NiSi (Pmmn), -1.2% biaxial strain parallel to (100) by GGA-PBEsol => DOS near E_F (about ±0.2 eV) 0.276 states/eV per atom, Fermi-surface average of v_F 5.698 10⁵ m/s, energy difference ΔE with respect to the unstrained lattice 2.035 meV per atom, ⟨σ_∥⟩ (tension positive) -2.292 GPa
PbSnO3 (P4mm) by MS2 (remark: doubtful) => harmonic average of the effective mass of holes over crystal directions 0.953 mₑ
Na2MgSe2 (Ibam), under uniaxial strain of +2.4% in the [001] direction, other dimensions fixed by GGA-PBEsol => energy difference ΔE with respect to the unstrained lattice 1.050 meV per atom, σ (uniaxial, tension positive) 0.808 GPa
In2TeS (Fmmm) by r²SCAN => atomic volume 30.2 Å^3/atom
Lu2GaAlS5O (Cm) by HSE06@PBE => calculated smallest direct gap 2.011 eV
Ta2NbMoP4 (Pmm2) by PET-OMAD-S (machine-learned potential) => VRH shear modulus G 111.2 GPa, Hill-averaged Young's modulus 280.9 GPa, Voigt-Reuss-Hill Poisson ratio ν_VRH 0.262, longitudinal wave velocity of the polycrystalline aggregate 6.102 km/s, polycrystalline shear wave velocity 3.464 km/s, Debye characteristic temperature from elastic data 463.9 K
HfSn3O8 (Cmmm), at 4.5 GPa by GGA-PBEsol => atomic volume 10.7 Å^3/atom
Lu4In4AlGaN10 (Pm) by PET-MAD-S 1.6 (machine-learned potential) => formation energy from the elements -0.93 eV/atom
SnSi5C4Ge2 (P3m1) by GFN1-xTB (tight binding) => DOS near E_F (about ±0.4 eV) 0.123 states/eV per atom
In3AlGa2N6 (P31m), -3% strain applied along the [0001] axis by MACE-MPA-0 (machine-learned potential) => energy difference ΔE with respect to the unstrained lattice 9.873 meV per atom, σ (uniaxial, tension positive) -7.588 GPa
TiSiO4 (R-3m) by SevenNet-l3i5 (machine-learned potential) => C44 22.65 GPa, Voigt-Reuss-Hill Poisson ratio ν_VRH 0.389, longitudinal wave velocity of the polycrystalline aggregate 8.718 km/s, polycrystalline shear wave velocity 3.711 km/s, Debye characteristic temperature from elastic data 452.9 K
Ca2CoPd2Sb4 (I4/mmm) by GGA-PBE => magnetic moment 0.08 μB/atom
ZnSiN2 (P3m1) by PBE+D3(BJ) => atomic volume 10.5 Å^3/atom
h-ScN (P6_3/mmc) by GW (G0W0@PBE) => calculated smallest direct gap 2.204 eV; vs experimental value: ScN (rock-salt, Fm-3m): smallest direct gap = 2.1 eV
double perovskite Ba2CuWO6 by GGA-PBEsol => DOS near E_F (about ±0.2 eV) 0.133 states/eV per atom, spin polarisation of the electronic states near the Fermi level -19.36 %, maximum atom-resolved spin moment 0.545 μ_B
AgBS2 (R3m) by GGA-PBE => atomic volume 16.7 Å^3/atom
Ga2SeS (P6_3mc), -1% biaxial strain parallel to (0001) by BLYP+D3(BJ) => calculated smallest direct gap 1.042 eV
FeCl2 (C2/m), same cell size and shape as MnCl2 by optB86b-vdW (remark: doubtful) => DOS near E_F (about ±0.4 eV) 0.976 states/eV per atom
Na2Au2TeSe (P4mm), external pressure of 1.5 GPa by LDA => lowest zone-center optical phonon frequency (negative if imaginary) -64.48 cm-1
2H-AlCuO2 by PET-OMat-S (machine-learned potential) => atomic volume 10.2 Å^3/atom; vs experimental value: volume = 9.99 Å³/atom (diffraction)
Hg8S4Te3Se (P3m1) by PET-OMat-S (machine-learned potential) => formation energy from the elements -0.12 eV/atom
LuGaPb (Imma) by GGA-PBE => ρ 9.918 g/cm³, average nearest-neighbor distance ⟨d_NN⟩ 2.915 angstrom, a 5.283 angstrom, lattice parameter b 7.143 angstrom, unit-cell parameter c 8.020 angstrom, mean Pb-site bond distance (CN = 12) 3.300 angstrom
NaYF4 (R-3m) by GGA-PBE => a 3.942 angstrom, unit-cell parameter c 19.15 angstrom, ρ 3.632 g/cm³, average nearest-neighbor distance ⟨d_NN⟩ 2.271 angstrom, smallest first-neighbour distance of yttrium 2.151 angstrom, distance from Y to its farthest first-shell neighbor 2.334 angstrom; vs experimental value: NaYF4 (β, fluorite structure, Fm-3m): density = 3.87 g/cm³ (298 K)
In2AlPSb2 (I-4m2) by HSE06@PBE => calculated smallest direct gap 0.820 eV